Calculated properties

1. Li2BaSrH6 (space group Fm-3m): r2SCAN shifted to the HSE06 gap n∞ 2.05, ε∞ 4.19, refractive index at a wavelength of 589 nm 2.13, Vd 17, direct-transition absorption onset at α = 1 × 10⁴ cm⁻¹ 3.72 eV, calculated optical absorption onset relative to Eg 0.66 eV
2. FeInNpO6 (iron indium neptunium oxide) (space group P42nm, no. 102): r2SCAN+U shifted to the HSE06 gap n∞ 2.28, ε∞ 5.21, refractive index at a wavelength of 589 nm 2.40, long-wavelength refractive-index anisotropy 0.112, Δn at 589 nm 0.118, Vd 14
3. CaAsO2I (space group P21/m, no. 11): r2SCAN shifted to the HSE06 gap + spin-orbit coupling n∞ 2.07, ε∞ 4.30, refractive index at a wavelength of 589 nm 2.14, long-wavelength refractive-index anisotropy 0.103, Δn at 589 nm 0.122, Vd 22
4. CuC3N3H4Br (space group P-1, no. 2): r2SCAN+rVV10 shifted to the HSE06 gap n∞ 1.80, ε∞ 3.25, refractive index at a wavelength of 589 nm 1.84, long-wavelength refractive-index anisotropy 0.225, Δn at 589 nm 0.250, Vd 25
5. Ca2Hf7O16 (space group R-3): r2SCAN shifted to the HSE06 gap n∞ 2.01, ε∞ 4.02, refractive index at a wavelength of 589 nm 2.04, long-wavelength refractive-index anisotropy 0.026, Δn at 589 nm 0.028, Vd 48
6. Fr2PbF8 (francium lead fluoride) (space group C2/m, no. 12): r2SCAN shifted to the HSE06 gap n∞ 1.37, ε∞ 1.88, refractive index at a wavelength of 589 nm 1.38, long-wavelength refractive-index anisotropy 0.034, Δn at 589 nm 0.035, Vd 64
7. Cs4Ac3BiS8 (cesium actinium bismuth sulfide) (space group R-3m, no. 166): r2SCAN shifted to the HSE06 gap + spin-orbit coupling n∞ 2.24, ε∞ 5.02, refractive index at a wavelength of 589 nm 2.40, long-wavelength refractive-index anisotropy 0.103, Δn at 589 nm 0.145, Vd 8.4
8. SrLaGaO4 (strontium lanthanum gallate) (space group Cmcm, no. 63): r2SCAN shifted to the HSE06 gap n∞ 1.98, ε∞ 3.92, refractive index at a wavelength of 589 nm 2.01, long-wavelength refractive-index anisotropy 0.048, Δn at 589 nm 0.050, Vd 41; vs experimental value: SrLaGaO4 (tetragonal, I4/mmm): electronic permittivity 4.02 (along c, infrared reflectance); SrLaGaO4 (alloy, I4/mmm): refractive index 2.0189 (in the basal plane, ellipsometry at 488 nm)
9. Ac2MnPuS6 (actinium manganese plutonium sulfide) (space group R-3, no. 148): r2SCAN shifted to the HSE06 gap n∞ 2.81, ε∞ 7.91, refractive index at a wavelength of 589 nm 2.53, long-wavelength refractive-index anisotropy 0.246, Δn at 589 nm 0.757, direct-transition absorption onset at α = 1 × 10⁴ cm⁻¹ 1.48 eV
10. C16H14N4O4 (space group P-1): r2SCAN+rVV10 shifted to the HSE06 gap n∞ 1.94, ε∞ 3.78, refractive index at a wavelength of 589 nm 2.37, long-wavelength refractive-index anisotropy 0.617, Δn at 589 nm 0.901, direct-transition absorption onset at α = 1 × 10⁴ cm⁻¹ 2.13 eV
11. P2TeSe6 (space group R3, no. 146): r2SCAN+rVV10 shifted to the HSE06 gap n∞ 3.41, ε∞ 11.6, refractive index at a wavelength of 589 nm 5.21, long-wavelength refractive-index anisotropy 0.455, Δn at 589 nm 1.290, direct-transition absorption onset at α = 1 × 10⁴ cm⁻¹ 2.01 eV
12. Cd3(TeO3)2Br2 (space group C2/m, no. 12): r2SCAN+rVV10 shifted to the HSE06 gap n∞ 2.00, ε∞ 4.01, refractive index at a wavelength of 589 nm 2.06, long-wavelength refractive-index anisotropy 0.090, Δn at 589 nm 0.097, Vd 23
13. Li4SrN2 (space group I41/amd): r2SCAN shifted to the HSE06 gap n∞ 2.29, ε∞ 5.23, refractive index at a wavelength of 589 nm 2.68, long-wavelength refractive-index anisotropy 0.077, Δn at 589 nm 0.310, direct-transition absorption onset at α = 1 × 10⁴ cm⁻¹ 2.10 eV
14. AgNiF3 (silver nickel fluoride) (space group R-3c, no. 167): r2SCAN+U shifted to the HSE06 gap n∞ 1.66, ε∞ 2.77, refractive index at a wavelength of 589 nm 1.68, long-wavelength refractive-index anisotropy 0.000, Δn at 589 nm 0.000, Vd 51
15. KZn4(PO4)3 (space group Pccn): r2SCAN shifted to the HSE06 gap n∞ 1.59, ε∞ 2.54, refractive index at a wavelength of 589 nm 1.61, long-wavelength refractive-index anisotropy 0.013, Δn at 589 nm 0.014, Vd 69
16. LiCa2Fe2N3 (space group C2/c): r2SCAN shifted to the HSE06 gap n∞ 2.85, ε∞ 8.12, refractive index at a wavelength of 589 nm 3.44, long-wavelength refractive-index anisotropy 0.521, Δn at 589 nm 1.021, direct-transition absorption onset at α = 1 × 10⁴ cm⁻¹ 1.71 eV